We ran PBE0@PBE on YAl5N6 [P-3m1] (at 4 GPa) and found that its calculated smallest direct gap is 3.166 eV.
When BaSrF4 [P4/nmm] is calculated with PBE0, the calculated smallest direct gap is 9.680 eV.
We ran r²SCAN on MgZnW2O8 [P2] and found that its calculated smallest direct gap is 3.493 eV.
We ran GGA-PBE on Ca2ZnO3 [Immm] (+1.2% biaxial strain in the (001) plane) and found that its calculated smallest direct gap is 2.695 eV.
We ran GW (G0W0 from PBEsol) on FeSeS [Pmn2_1] (+2.4% biaxial strain in the (100) plane) and found that its calculated smallest direct gap is 0.959 eV.
We ran GW (G0W0 from PBE) on MgCdSSe [Pmm2] (-2% biaxial strain in the (001) plane) and found that its calculated smallest direct gap is 2.767 eV.
We ran PBE0@PBE on Cs4PtPdF12 [R-3m] and found that its calculated smallest direct gap is 4.564 eV.
When ScN [P6_3/mmc] (+1.5% biaxial strain in the (0001) plane, other dimensions held) is calculated with PBE0, the calculated smallest direct gap is 3.000 eV. Experiment gives unstrained ScN (rock-salt, Fm-3m) a smallest direct gap of 2.1 eV.
When elpasolite Cs2LiYCl6 [Fm-3m] (at 1.5 GPa) is calculated with r²SCAN+SOC, the calculated smallest direct gap is 5.392 eV. Experimentally, Cs2LiYCl6 (Fm-3m) at ambient pressure has a band gap of 7.5 eV (estimate from optical spectroscopy).
When Al3PAsSb [P3m1] (at 2 GPa) is calculated with GGA-PBE, the calculated smallest direct gap is 0.641 eV.
When GaAlO3 [Cm] (+2% uniaxial strain along [001]) is calculated with GGA-PBEsol, the calculated smallest direct gap is 3.251 eV. Measurements on GaAlO3 (alloy, R-3c) find a band gap of 6.45 eV (film, XPS energy-loss onset).
When HfZr2SiO8 [I-4] (+3% shear strain between [001] and [100]) is calculated with GGA-PBE, the calculated smallest direct gap is 4.165 eV.